Simulation summary

formula	symmetry	functional	calculated band gap [eV]	measured
BiSeI	Pnma	an optimally tuned hybrid with spin-orbit coupling	1.67	band gap = 1.31 eV (single crystal, optical measurement)